| compound | symmetry | system | theory | result | measured |
|---|---|---|---|---|---|
| BeNb₂Zr₃Ge₃ | P6₃/mcm, hexagonal | - | r²SCAN | volume 17.1 Å³ per atom | - |
| Al(SO4)(OH) | C2/c | - | GGA-PBE | formation energy -1.80 eV per atom | - |
| marokite (Mn₂CaO₄) | - | - | r²SCAN+U fit to orders | magnon bandwidth by the fit to orders 43 meV; Curie-Weiss temperature by the fit to orders -56 K; magnon speed by the fit to orders 7.3 km/s; mean-field Néel temperature by the fit to orders 222 K | - |
| Mo₄KO₁₂ | Cmm2, orthorhombic | - | r²SCAN+rVV10 | formation energy -2.15 eV per atom | - |
| YBi2O4Cl | P4/mmm | - | r²SCAN | volume 16.7 Å³ per atom | volume = 16.46 Å³/atom (diffraction) |
| TiLi₂S₃ | C2/m, monoclinic | - | GGA-PBE | bulk modulus 51 GPa | - |
| ZrScGe₂ | Pmmn, orthorhombic | - | r²SCAN | formation energy -0.88 eV per atom | - |
| MgLi₂S₂ | P4̄m2, tetragonal | - | HSE | formation energy -1.44 eV per atom | - |
| Cu₃TiZr₂ | P6₃/mmc, hexagonal | - | GGA-PBEsol | formation energy -0.13 eV per atom | - |
| SnCsBr₂Cl | Pnma, orthorhombic | - | HSE | calculated least direct gap 1.29 eV; calculated band gap with spin-orbit coupling 1.02 eV | SnCsBr2Cl (alloy, Pm-3m): band gap = 2.1 eV (diffuse reflectance) |
| Cr₄Mn₂Te₇Se | R3m, rhombohedral | - | r²SCAN | volume 26.6 Å³ per atom | - |
| Sn₄ReSc | I4/mcm, tetragonal | - | r²SCAN | formation energy -0.20 eV per atom | - |
| AgCs | Fm3̄m, cubic | - | GGA-PBE | volume 58.0 Å³ per atom | - |
| CuNbN2 | R-3m | - | HSE | calculated band gap 1.15 eV | optical gap = 1.3 eV (optical absorption onset) |
| CoWO₄·H₂O | P1̄, triclinic | - | r²SCAN+U | largest atomic moment 2.61 μB; magnetisation 0.00 T; lead of parallel spins over the best other order -1 meV per magnetic atom | - |
| Pt₂LaSi | Cmcm, orthorhombic | compare: mixture | BEEF-vdW | formation energy in BEEF-vdW -1.122 eV per atom; spread of the formation energy over BEEF-vdW's ensemble 0.088 eV per atom; spread of the energy above the mixture of its competing phases 7 meV per atom; share of the ensemble in which it lies below the mixture of its competing phases 100 % | - |